DFT results

1. NaCl-type indium monoarsenide, -3% [110] uniaxial strain: DFT-HSE06 electronic density of states near the Fermi level (within about 0.2 eV) 0.462 states/eV per atom, mean Fermi velocity ⟨vF⟩ 8.855 10⁵ m/s, applied uniaxial stress (σ > 0 for tension) -2.171 GPa
2. nickel gallium oxide in P-3m1: r²SCAN+rVV10 electronic density of states near the Fermi level (within about 0.2 eV) 0.052 states/eV per atom, spin polarization near the Fermi level 88.67 %, G_VRH 52.75 GPa, Young's modulus E in the Hill approximation 137.8 GPa, second-order elastic constant C11 282.5 GPa, second-order elastic constant C12 131.7 GPa
3. InMg5 in P4/mmm: DFT-HSE06 electronic density of states near the Fermi level (within about 0.2 eV) 0.344 states/eV per atom, G_VRH 17.83 GPa, Young's modulus E in the Hill approximation 46.22 GPa, second-order elastic constant C11 68.21 GPa, second-order elastic constant C12 10.10 GPa, second-order elastic constant C13 31.28 GPa
4. Zr2Ir3In2 in R-3m: BEEF-vdW electronic density of states near the Fermi level (within about 0.2 eV) 0.355 states/eV per atom
5. molybdenum diarsenide in C2/m, initial structure: C2/m: vdW-DF-C09 electronic density of states near the Fermi level (within about 0.2 eV) 0.368 states/eV per atom
6. Ba2FeInO6 in Fm-3m: TASK (remark: not the ground state) electronic density of states near the Fermi level (within about 0.2 eV) 0.259 states/eV per atom, spin polarization near the Fermi level -22.01 %, largest local magnetic moment (spin contribution) 2.980 μB
7. Ta2Nb2AsP3 in Pmm2: DFT-HSE06 electronic density of states near the Fermi level (within about 0.2 eV) 0.087 states/eV per atom
8. HfTaSe2Te2 in P2/m: rev-vdW-DF2 electronic density of states near the Fermi level (within about 0.2 eV) 0.472 states/eV per atom, G_VRH 22.67 GPa, Young's modulus E in the Hill approximation 55.46 GPa, ν (Hill average) 0.223
9. Al4NAs2Bi in I-4: DFT (LDA) electronic density of states near the Fermi level (within about 0.2 eV) 0.120 states/eV per atom, G_VRH 42.74 GPa, Young's modulus E in the Hill approximation 109.4 GPa, second-order elastic constant C11 123.6 GPa, second-order elastic constant C12 61.90 GPa, second-order elastic constant C13 64.73 GPa
10. AuSnSb2 in Cmmm: DFT-HSE06 electronic density of states near the Fermi level (within about 0.2 eV) 0.414 states/eV per atom, mean Fermi velocity ⟨vF⟩ 9.892 10⁵ m/s
11. BaSrCa2Pt in P4/mmm: DFT-HSE06 electronic density of states near the Fermi level (within about 0.2 eV) 0.585 states/eV per atom
12. Ge6SiC in R3m, -0.5% uniaxial strain along [0001]: DFT (LDA) electronic density of states near the Fermi level (within about 0.2 eV) 0.062 states/eV per atom, strain energy Es 0.291 meV atom⁻¹, applied uniaxial stress (σ > 0 for tension) -0.988 GPa
13. K2LaRuO6 in Fm-3m: DFT (LDA) electronic density of states near the Fermi level (within about 0.2 eV) 0.420 states/eV per atom
14. Cu2SnTe3 in Imm2: DFT (LDA) electronic density of states near the Fermi level (within about 0.2 eV) 0.134 states/eV per atom
15. IrGe in P2_13: DFT (LDA) electronic density of states near the Fermi level (within about 0.2 eV) 0.169 states/eV per atom
16. NbVCN in P-6m2: DFT-r2SCAN electronic density of states near the Fermi level (within about 0.2 eV) 0.471 states/eV per atom, spin polarization near the Fermi level 17.87 %, largest local magnetic moment (spin contribution) 0.703 μB
17. NbRuMo2 in Imm2: BEEF-vdW electronic density of states near the Fermi level (within about 0.2 eV) 1.014 states/eV per atom, mean Fermi velocity ⟨vF⟩ 3.688 10⁵ m/s
18. α′-Ag3In, +1% [111] uniaxial strain, lateral dimensions fixed: DFT-r2SCAN electronic density of states near the Fermi level (within about 0.2 eV) 0.292 states/eV per atom, mean Fermi velocity ⟨vF⟩ 12.63 10⁵ m/s
19. titanium(I) fluoride in R-3m, under biaxial strain of +1% in the (0001) plane: DFT (LDA) (remark: doubtful: the average over energy may be far from the value at the Fermi level itself, and can even change the other way) electronic density of states near the Fermi level (within about 0.2 eV) 0.360 states/eV per atom, mean Fermi velocity ⟨vF⟩ 1.418 10⁵ m/s
20. GdCuMnGe2 in I-4m2, under biaxial strain of -3.6% in the (100) plane: DFT (LDA) electronic density of states near the Fermi level (within about 0.2 eV) 0.670 states/eV per atom, spin polarization near the Fermi level -24.47 %, largest local magnetic moment (spin contribution) 6.955 μB
21. Ni3Sn-type Mn3Sn: HSEsol electronic density of states near the Fermi level (within about 0.2 eV) 0.487 states/eV per atom, spin polarization near the Fermi level -58.79 %, largest local magnetic moment (spin contribution) 4.247 μB; vs lab value: ordered moment = 3 μB (hexagonal, AB-stacked breathing kagome, for Mn, neutron diffraction)
22. LaNiAs in P63/mmc: WC electronic density of states near the Fermi level (within about 0.2 eV) 0.426 states/eV per atom
23. Y6LuScO2 in Fm-3m: DFT-r2SCAN electronic density of states near the Fermi level (within about 0.2 eV) 1.239 states/eV per atom
24. BaScIn2 in P4/mmm: OFR2 electronic density of states near the Fermi level (within about 0.2 eV) 0.766 states/eV per atom, mean Fermi velocity ⟨vF⟩ 3.989 10⁵ m/s